First-principles data

According to HISS, Hf3Au2CuAl3 in P-62m has a theoretical band gap of 0.00 eV.
According to HSEsol, the (100) surface of In3GaAl2N6 in C2 (14.9 Å film) has a theoretical band gap of 1.91 eV.
According to HISS, CaYAsS in R3m has a theoretical band gap of 1.28 eV.
According to DFT-PBEsol, Ru2CoNi3 in P3m1 has a theoretical band gap of 0.00 eV.
According to SCAN, KNa2YBr3Cl3 in P1 has a theoretical band gap of 5.22 eV.
According to DFT-PBEsol, PtAgGa2 in Pmc21 has a theoretical band gap of 0.00 eV.
According to DFT-PBEsol, the (100) surface of TbRu2P2 in I4/mmm (6.0 Å film) has a theoretical band gap of 0.00 eV.
According to DFT-HSE06, LaTa2Fe3 in P4/mmm has a theoretical band gap of 0.00 eV.
In experiments on bulk Si (4-layer polytype, P63/mmc), the band gap is 1.2 eV (optical transmission). According to HSE12s, the hexagonal diamond Si(10-11) surface in P63/mmc (H-terminated 4.4 Å slab) has a theoretical band gap of 2.48 eV.
Experiment gives bulk NbC0.5 (alloy, orthorhombic) a band gap of 0 eV (a metal, no gap). At the HISS level, the β-Nb2C(11-20) surface in P-31m (10.8 Å thick film) shows a theoretical band gap of 0.00 eV.
At the HSE03 level, Hf2CSe in R3m shows a theoretical band gap of 0.00 eV.
At the DFT-r2SCAN level, the (110) surface of Y3AgCu2 in P4/mmm (7.4 Å film) shows a theoretical band gap of 0.00 eV.
At the DFT-r2SCAN level, the Mg3YSc3(0001) surface in P63/m (5.2 Å thick film) shows a theoretical band gap of 0.00 eV.
According to DFT-HSE06, the (110) surface of Ti4FeRh in P4/mmm (4.2 Å film) has a theoretical band gap of 0.00 eV.
According to DFT-HSE06, the (110) surface of La3Ga2Ge4 in C2/m (12.0 Å film) has a theoretical band gap of 0.00 eV.
According to optB86b-vdW, Y2SiSe in R-3m has a theoretical band gap of 0.00 eV.
At the r2SCAN+D3(BJ) level, In5GaSe3S3 in Cm shows a theoretical band gap of 1.07 eV.
According to DFT-HSE06, the Zr2VCo3(10-10) surface in P63/mmc (13.0 Å thick film) has a theoretical band gap of 0.00 eV.
At the DFT-HSE06 level, the CaAg2Zn2(100) surface in I4/mmm (6.3 Å thick film) shows a theoretical band gap of 0.00 eV.
At the HISS level, the FeSbSe(010) surface in P21/c (12.1 Å thick film) shows a theoretical band gap of 0.60 eV.
According to DFT-r2SCAN, the Ti2VGe6(001) surface in C222 (20.0 Å thick film) has a theoretical band gap of 0.00 eV.
At the DFT-HSE06 level, the half-Heusler ZrPdGe(110) surface (10.8 Å thick film) shows a theoretical band gap of 0.22 eV.
According to DFT-HSE06, the YPdZn(10-10) surface in P-62m (12.5 Å thick film) has a theoretical band gap of 0.00 eV.
At the DFT-r2SCAN level, Ta3TiCu3 in P-6m2 shows a theoretical band gap of 0.00 eV.
When WO3 (P21/c) is measured, the band gap is 2.8 eV (n-type). According to DFT-HSE06, WO3 in P21/m has a theoretical band gap of 2.02 eV.
At the DFT-HSE06 level, CaPb3Ag4Bi4 in Cm shows a theoretical band gap of 0.00 eV.
At the EV93 level, Pb3MgZnSn3S8 in Cm shows a theoretical band gap of 0.83 eV.
According to HSE03, the (110) surface of MgScZr2 in P4mm (8.9 Å film) has a theoretical band gap of 0.00 eV.
According to PBEsol+DMFT, Fe2CoNi3 in Cmmm has a theoretical band gap of 0.00 eV.
At the TM level, Sr2ZnNAs in P21/m shows a theoretical band gap of 0.77 eV.
In experiments on PtSe2 (1T, P-3m1), the band gap is 0.62 eV (film, bilayer, scanning tunneling spectroscopy). At the HSE06+D3 level, PtSe2 in R-3m shows a theoretical band gap of 0.90 eV.
At the DFT-HSE06 level, the TlTaF6(11-20) surface in R-3m (11.6 Å thick film) shows a theoretical band gap of 6.20 eV.